First-principles data

## intermetallic EuCo6Ga6 (P6/mmm)
PBE+U results
average volume per atom: 14 A^3/atom

## NaCl-type ThC
MACE-MPA-0 (machine-learned potential) results
longitudinal acoustic velocity (polycrystalline average): 4.591 km s⁻¹
vt (polycrystal): 2.467 km s⁻¹
Debye temperature from elastic constants: 307.1 K
observed: Debye temperature = 262 K (calorimetric, heat capacity)

## As2Se3 (C2/m)
LDA results
remark: without LO-TO splitting
ω_max(Γ): 242 1/cm

## Sc2Nb2CN3 (R-3m), (0001) biaxial strain, ε∥ = -3%, ε⊥ = 0
PBEsol results
DOS near EF (about ±0.2 eV): 0.348 states/eV per atom
strain energy Es: 40.25 meV atom⁻¹
direction-averaged in-plane stress σip (positive for tension): -20.16 GPa

## wurtzite AlN (P63mc), -1.6% axial strain in the [0001] direction
revPBE results
directional harmonic mean hole mass ⟨1/mh*⟩⁻¹: 0.669 m_0

## SbOF (Pna21)
PBE+D3(BJ) results
total (electronic + ionic) dielectric constant: 10

## WCrN2 (P3m1), on the lattice of WMoN2
r²SCAN results
calculated energy gap: 0.0 eV

## La2NP (R-3m)
PBE results
average volume per atom: 23 A^3/atom

## intermetallic TiCoNiAg (P4mm)
BLYP results
remark: doubtful: it includes the strain energy of another functional's geometry
ΔHf: -0.1 eV/atom

## Li2NbSe2 (lithium niobium selenide) (P-4m2)
LDA results
DOS near EF (about ±0.2 eV): 1.058 states/eV per atom

## Pb2SeTe (P3m1)
PBE results
average volume per atom: 41 A^3/atom

## AlVC2 (aluminum vanadium carbide) (P3m1)
PBEsol results
ΔHf: 0.2 eV/atom

## Mg2ZnO3 (Immm), -1% biaxial strain in the (010) plane
revPBE results
strain energy Es: 2.025 meV atom⁻¹
direction-averaged in-plane stress σip (positive for tension): -3.271 GPa

## ScCu3S3 (scandium copper sulfide) (R-3)
LDA results
remark: doubtful: it includes the strain energy of another functional's geometry
ΔHf: -1.0 eV/atom

## NiZn5O6 (P3m1), +2% biaxial strain in the (0001) plane
LDA results
DOS near EF (about ±0.4 eV): 0.195 states/eV per atom
spin polarisation of the electronic states near the Fermi level: -71.25 %
max. atomic spin moment ms: 1.525 μ_B

## Ta3NbN4O4 (Cm), biaxial ε∥ = -3%, (100) plane
PBE results
average volume per atom: 13 A^3/atom